Computed values

We ran PBEsol on Al$_8$La$_3$Ba (P3m1, no. 156) and found that its enthalpy of formation is -0.40 eV atom⁻¹.
When unstrained AlAs (sphalerite, F-43m) is measured, the band gap is 2.23 eV (298 K). When zinc blende AlAs ((111) in-plane biaxial strain of +2%) is calculated with PBEsol+D4, the calculated energy band gap is 1.18 eV.
We ran r2SCAN+rVV10 on Y$_3$Si$_2$ (R$\bar{3}$m, no. 166) and found that its atomic volume is 29.7 Å^3/atom.
We ran RS-DDH on B$_5$N$_4$Sb (I$\bar{4}$, no. 82) and found that its calculated energy band gap is 3.58 eV.
We ran PET-MAD-S 1.6+D3(BJ) (machine-learned potential) on Li$_4$RbCsAsP (Pmm2, no. 25) and found that its atomic volume is 24.3 Å^3/atom.
Experimentally, unstrained Fe3Si (Fm-3m) has a volume of 11.24 Å³/atom (diffraction). We ran PET-OMat-S (machine-learned potential) on D03 Fe$_3$Si (uniaxial [001] strain of -2.4%) and found that its atomic volume is 10.8 Å^3/atom.
We ran SevenNet-0 (machine-learned potential) on AlZnBSe$_4$ (I$\bar{4}$, no. 82) and found that its bulk modulus B$_0$ is 45 GPa.
We ran rMS-RPBEl on ZnIn2SiO6 (R3) and found that its enthalpy of formation is -1.63 eV atom⁻¹.
When FeCuBaYO$_5$ (P4mm, no. 99) is calculated with r²SCAN (remark: not the ground state), the frequency of the lowest Γ-point optical mode (negative values denote imaginary frequencies) is 90.26 cm-1.
We ran HSE06 on ordered CdS$_{0.4}$Se$_{0.6}$ (R3m, no. 160) and found that its enthalpy of formation is -0.77 eV atom⁻¹.
We ran PBEsol on Al$_3$PAs$_2$ (P6$_3$mc, no. 186) and found that its orientationally averaged effective hole mass (harmonic average) is 0.320 mₑ, its G$_{Hill}$ is 40.10 GPa, its Hill-averaged Young's modulus is 102.5 GPa, its c$_{11}$ is 136.1 GPa and its c$_{12}$ is 53.79 GPa.
When GaAgNi$_2$ (I4/mmm, no. 139) is calculated with r²SCAN, the atomic volume is 12.8 Å^3/atom.
When Al$_2$Cu$_2$Pd$_2$ZrHf (P$\bar{4}$m2, no. 115) is calculated with r2SCAN+SOC, the enthalpy of formation is -0.62 eV atom⁻¹.
We ran PET-OMat-S (machine-learned potential) on AgTi$_4$SiN$_2$ (P$\bar{6}$m2, no. 187) (remark: without LO-TO splitting) and found that its highest Γ-point phonon frequency is 584 cm-1.
When Ba$_2$SiO$_4$ (Fddd, no. 70) (keeping the Sr$_2$SiO$_4$ lattice) is calculated with MS0, the calculated energy band gap is 5.16 eV.
We ran SCAN on As$_4$SeS$_3$Br$_4$ (Cm, no. 8) (remark: doubtful: it includes the strain energy of another functional's geometry) and found that its enthalpy of formation is -0.38 eV atom⁻¹.